At the DFT (PBEsol) level, Ni3Si [Pm-3m] (remark: without LO-TO splitting) shows a highest zone-center phonon of 337 cm-1.
According to r²SCAN+D3(BJ), NaLiCuPS₄ [I4̄] (+0.8% biaxial strain in the (001) plane) (remark: without LO-TO splitting) has a highest zone-center phonon of 532 cm-1.
At the DFT (PBEsol) level, magnesium orthosilicate (Mg₂SiO₄) [Fd3̄m] (-2.4% biaxial strain in the (001) plane) (remark: without LO-TO splitting) shows a highest zone-center phonon of 839 cm-1. Measurements on unstrained Mg2SiO4 (Fd-3m) find a highest zone-centre phonon of 834 cm⁻¹ (Raman).
According to rVV10, α-krypton difluoride (remark: without LO-TO splitting) has a highest zone-center phonon of 470 cm-1.